Simulation summary

When Ba3CaO4 (space group Amm2) is calculated with HSE06, the calculated least direct gap is 3.75 eV. We ran r²SCAN+rVV10 on Nb3Se8Br4 (space group P2/m) and found that its calculated least direct gap is 0.66 eV. When HfZrO4 (space group P21/c) is calculated with HSE06, the calculated least direct gap is 5.69 eV. When InClF2 (space group Imma) is calculated with HSE06, the calculated least direct gap is 3.23 eV. We ran HSE06 on Li6MgHf2Zr2N8 (space group R-3m) and found that its calculated least direct gap is 3.51 eV and its calculated band gap with spin-orbit coupling is 2.59 eV. When moganite (SiO2) (space group C2/c) is calculated with HSE06, the calculated least direct gap is 8.03 eV. As measured, SiO2 (P42/mnm) has an optical gap of 8.75 eV (single crystal, 290 K, optical absorption threshold). We ran HSE06 on TlLaMo2O8 (space group I-4) and found that its calculated least direct gap is 3.52 eV, its calculated band gap with spin-orbit coupling is 3.32 eV, its density is 5.91 g/cm³ and its energy above competing phases is 38 meV/atom. When LuAgI4 (space group P2/c) is calculated with HSE06, the calculated least direct gap is 4.18 eV, the density is 4.89 g/cm³ and the energy above competing phases is 52 meV/atom. We ran r²SCANh on Cs6AlSb3 (space group P63/mmc) and found that its calculated least direct gap is 0.18 eV and its density is 4.32 g/cm³. When CaCdW2O8 (space group I-4) is calculated with HSE06, the calculated least direct gap is 4.75 eV. When Ti2GeO6 (space group I41/amd) is calculated with HSE06, the calculated least direct gap is 4.10 eV, the density is 4.42 g/cm³ and the energy above competing phases is 38 meV/atom. When GaGe2Sb (space group I-42d) is calculated with HSE06, the calculated least direct gap is 0.41 eV and the calculated band gap with spin-orbit coupling is 0.27 eV. When NdCdAsO (space group R-3m) is calculated with HSE06 (remark: 4f levels left out), the calculated least direct gap is 1.50 eV and the calculated band gap with spin-orbit coupling is 1.29 eV. We ran HSE06 on Ba2ZnS3 (space group Pnma) and found that its calculated least direct gap is 2.94 eV and its calculated band gap with spin-orbit coupling is 2.91 eV. Experiment gives Ba2ZnS3 (Pnma) a band gap of 3.18 eV (powder, optical absorption spectrum). We ran HSE06 on K2PtC2 (space group P-3m1) and found that its calculated least direct gap is 1.66 eV. We ran HSE06 on La5YO8(NO3)2 (space group P-1) and found that its calculated least direct gap is 3.31 eV. We ran HSE06 on Bi10Ge4O23 (space group P1) and found that its calculated least direct gap is 3.37 eV. We ran HSE06 on NbV7O20 (space group P1) and found that its calculated least direct gap is 3.14 eV. When Tl2ZnB2O5 (space group P1) is calculated with r²SCAN, the calculated least direct gap is 3.17 eV. We ran HSE06 on half-Heusler ScAuSn (space group F-43m) and found that its calculated least direct gap is 1.68 eV and its calculated band gap with spin-orbit coupling is 0.16 eV. When alpha-PbO2-type MgF2 is calculated with HSE06, the calculated least direct gap is 9.66 eV. In the lab, MgF2 (P42/mnm) shows an optical gap of 11.8 eV (single crystal, approximate one-photon absorption edge). We ran r²SCANh on Mg3CdS4 (space group P-43m) and found that its calculated least direct gap is 3.90 eV, its calculated band gap with spin-orbit coupling is 3.87 eV, its density is 2.80 g/cm³ and its energy above competing phases is 25 meV/atom. When perovskite LaTiO3 (space group Pnma) is calculated with HSE06, the calculated least direct gap is 1.84 eV. When it is measured, the band gap is 0.1 eV (300 K, optical conductivity). We ran HSE06 on Li2ZrO3 (space group C2/m) and found that its calculated least direct gap is 5.85 eV and its calculated band gap with spin-orbit coupling is 5.78 eV. In the lab, Li2ZrO3 (C2/c) shows a smallest direct gap of 5.5 eV (powder, UV-vis diffuse reflectance). We ran HSE06 on La2UO6 (space group C2/m) and found that its calculated least direct gap is 3.49 eV. When Si2Se3S (space group I212121) is calculated with HSE06, the calculated least direct gap is 2.82 eV. We ran r²SCAN on PbUO4 (space group Pbcm) and found that its calculated least direct gap is 1.70 eV. When SrSiO2(OH)2 (space group Fdd2) is calculated with HSE06, the calculated least direct gap is 6.91 eV. We ran r²SCAN on ZnBeSi2N4 (space group Pna21) and found that its calculated least direct gap is 5.06 eV. We ran HSE06+D3 on LiCu2PS4 (space group Pnma) and found that its calculated least direct gap is 2.84 eV, its density is 3.44 g/cm³ and its energy above competing phases is 40 meV/atom. We ran HSE06 on CuMgBeInTe4 (space group I-4) and found that its calculated least direct gap is 1.54 eV and its calculated band gap with spin-orbit coupling is 1.29 eV. We ran HSE06 on WONH (space group P3m1) and found that its calculated least direct gap is 3.32 eV.